First-principles data

Within SCAN+rVV10, FrLaS2 [P63/mmc] is found to have a V/N of 33.0 A^3/atom.

TaWB2 [C2] was studied in MS0, where its V/N equals 10.6 A^3/atom.

Y2BiO2 [I4/mmm] was studied in rMS-RPBEl, where its V/N equals 20.6 A^3/atom.

Within SevenNet-l3i5 (machine-learned potential), α-IrV (-1% uniaxial strain along [100]) (remark: doubtful: it relaxed to a cell whose proportions differ from the given one's by over 8%) is found to have a V/N of 13.9 A^3/atom. When unstrained IrV (Cmmm) is measured, the volume is 13.67 Å³/atom (diffraction).